{"compound": "CsCl-type CoGa", "method": "DFT-PBE", "volumetric mass density [g/cm³]": 8.90, "energy relative to competing phases [meV atom⁻¹]": -54, "energy of cohesion [eV atom⁻¹]": 4.08, "DOS at the Fermi level [per eV per atom]": 0.36}
{"compound": "NbI2Br3", "space_group": "P63/mmc", "method": "optB86b-vdW", "total magnetic moment per atom [μ_B/atom]": 0.0}
{"compound": "AgMoF6", "space_group": "P-1", "method": "r2SCAN+U", "volumetric mass density [g/cm³]": 4.26, "energy relative to competing phases [meV atom⁻¹]": -39}
{"compound": "UGaGe", "space_group": "Cc", "method": "DFT-r2SCAN", "volumetric mass density [g/cm³]": 9.78, "energy relative to competing phases [meV atom⁻¹]": 54, "energy of cohesion [eV atom⁻¹]": 4.44, "DOS at the Fermi level [per eV per atom]": 0.16}
{"compound": "Dy2O2Te", "space_group": "I4/mmm", "method": "DFT-PBE", "volumetric mass density [g/cm³]": 8.31, "energy relative to competing phases [meV atom⁻¹]": -105}
{"compound": "NiF3 (nickel trifluoride)", "space_group": "C2/c", "method": "r2SCAN+U", "volumetric mass density [g/cm³]": 4.51, "energy relative to competing phases [meV atom⁻¹]": 17}
{"compound": "antiperovskite Sc3InB", "space_group": "Pm-3m", "method": "DFT-PBE", "B0 [GPa]": 78}
{"compound": "MnTaO3F", "space_group": "Pc", "method": "r2SCAN+U", "volumetric mass density [g/cm³]": 6.92, "energy relative to competing phases [meV atom⁻¹]": 27}
{"compound": "Mn4NBr5", "space_group": "P-1", "method": "r2SCAN+U+rVV10", "theoretical minimum direct band gap [eV]": 2.86}
{"compound": "PtClF", "space_group": "P21", "method": "DFT-HSE06", "theoretical minimum direct band gap [eV]": 2.91}
{"compound": "AgHg4O4F", "space_group": "C2/c", "method": "r2SCAN with spin-orbit coupling", "spin splitting at the top of the valence band with the r2SCAN meta-GGA [meV]": 0.000, "r2SCAN Rashba coefficient αR at the valence band maximum [eV Å]": 0.00, "conduction-band-edge spin splitting calculated with r²SCAN [meV]": 0.000, "r²SCAN conduction-band-edge Rashba constant [eV Å]": 0.00, "r2SCAN VBM valley splitting [meV]": 0.000}
{"compound": "InNbO3", "space_group": "C2/m", "method": "DFT-PBE", "E_f [eV atom⁻¹]": -2.1}
{"compound": "CaFeF5", "space_group": "C2/c", "method": "r2SCAN+U", "remark": "the crystal is unstable", "decomposition energy per F2 released [eV per molecule]": 5.65}
{"compound": "AgMnCrO4", "space_group": "Imma", "method": "r2SCAN+U", "maximum local magnetic moment [μB]": 2.92, "magnetic polarization J [T]": 0.88, "energy of the lowest non-ferromagnetic order relative to the ferromagnetic state [meV per magnetic atom]": 18}
{"compound": "D019 ZrNi3", "space_group": "P63/mmc", "experiment": "density = 8.3 g/cm³", "method": "DFT-r2SCAN", "volumetric mass density [g/cm³]": 8.65, "energy relative to competing phases [meV atom⁻¹]": -35, "energy of cohesion [eV atom⁻¹]": 5.35, "DOS at the Fermi level [per eV per atom]": 0.33}
{"compound": "elpasolite cesium sodium iron chloride", "method": "r2SCAN+U+rVV10", "E_f [eV atom⁻¹]": -1.8}
{"compound": "Sr2Ca3Y4O11", "space_group": "C2/m", "method": "DFT-PBE", "E_f [eV atom⁻¹]": -3.2}
{"compound": "Yb2ZrS4", "space_group": "C2/m", "method": "DFT-r2SCAN", "theoretical minimum direct band gap [eV]": 0.17}
{"compound": "Ag3O4 (silver(II,III) oxide)", "space_group": "Fm-3m", "experiment": "Ag3O4 (P21/c): volume = 12.84 Å³/atom (diffraction)", "method": "DFT-r2SCAN", "volume [Å3/atom]": 16}
{"compound": "ZrSiO4", "space_group": "I41/amd", "experiment": "shear modulus = 109 GPa (zircon, single crystal, 298 K, isotropic average, nonmetamict), Young's modulus = 230 GPa (zircon, 298 K)", "method": "DFT-r2SCAN", "shear elastic modulus [GPa]": 106.4, "E [GPa]": 276}
{"compound": "NaGeSbO5", "space_group": "C2/c", "method": "DFT-r2SCAN", "E_f [eV atom⁻¹]": -1.8}
{"compound": "hexagonal potassium bismuthide", "space_group": "P63/mmc", "method": "DFT-HSE06", "theoretical minimum direct band gap [eV]": 0.49}
{"compound": "KCo2O4", "space_group": "P21/m", "method": "r2SCAN+U", "volumetric mass density [g/cm³]": 4.27}
{"compound": "Re7B3", "space_group": "P63mc", "method": "DFT-PBEsol", "E_f [eV atom⁻¹]": -0.2}